DFT results

crystal; symmetry; system; method; result; expt.
Hf2CuSi4; Cmcm; (150) surface; r2SCAN; WF 4.6 eV; -
NbSe₃(101̄); P2₁/m, #11; -; r2SCAN+rVV10; WF 4.8 eV; -
Hf₂Ge; I4/mcm, #140; -; r2SCAN+rVV10; B_0 144 GPa; -
wurtzite GaN; -; -; an optimally tuned hybrid (PBE-based, with a spin-orbit correction); calculated direct–fundamental bandgap difference (optimally tuned hybrid functional) 0.00 eV; -
BaInSn; P63/mmc; -; the bands' velocities (r2SCAN, with PBEsol's spin-orbit correction); ħω_p (r2SCAN, incl. any SOC correction) 1.60 eV; -
beta-ZnP₂; P2₁/c, #14; -; r2SCAN; "κ_L along a at room temperature (BTE, r2SCAN) 17.90 W/(m K); phonon thermal conductivity along b at room temperature from r²SCAN Boltzmann transport calculations 17.19 W/(m K); lattice thermal conductivity κ_L in the c direction at room temperature from the phonon BTE with the r2SCAN functional 20.43 W/(m K); Λ at κ_cum/κ_L = 0.5 (r2SCAN phonon BTE, 300 K) 359.4 nm; Tr(κ_L)/3 of the isotopically pure material at room temperature (BTE, r2SCAN functional) 19.00 W/(m K); 4-phonon to total scattering rate ratio for heat-carrying modes (phonon BTE, r2SCAN, 300 K) 5.0 %"; ZnP2 (P41212): thermal conductivity = 14 W/(m K) (single crystal, 300 K)
Al2Sn4O10(O2); P-1; -; a fit to the RPA's screening (on r2SCAN's bands); range-separation parameter 1.32 Å⁻¹; -
Bi3W2SbO12; P1; -; r2SCAN; lattice thermal conductivity along the most conductive direction at room temperature (BTE, r2SCAN) 1.64 W/(m K); -
wurtz-stannite Li₂CdSnS₄; -; -; r2SCAN; lattice thermal conductivity along the most conductive direction at room temperature (BTE, r2SCAN) 7.81 W/(m K); -
CaZrV₂O₈(100); I4̄m2, #119; -; r2SCAN+rVV10; surface energy γ 0.7 J m-2; -
Cs₃HgI₅; Pbca, #61; -; r2SCAN+rVV10; "modulus of rigidity 5 GPa; modulus of elasticity in tension 13 GPa"; -
Mg₂InPN₄; Pmn2₁, #31; element: N, site: N1; BSE on r2SCAN; "BSE depth of the lowest-energy N K-edge XAS peak below the CBM 0.1 eV; N K-edge XLD 2.85 Mb"; -
AlSiTe; R-3m; -; HSE06; heat of formation -0.3 eV/atom; -
rock-salt ZrB; Fm-3m; -; r2SCAN; magnetic moment per atom 0.0 μ_B/atom; -
In₅Bi₂Te; I4/mcm, #140; -; r2SCAN+rVV10; volume per atom 28 A^3/atom; -
KYGeS4; P21; (10-4) surface; r2SCAN; surface energy γ 0.3 J m-2; -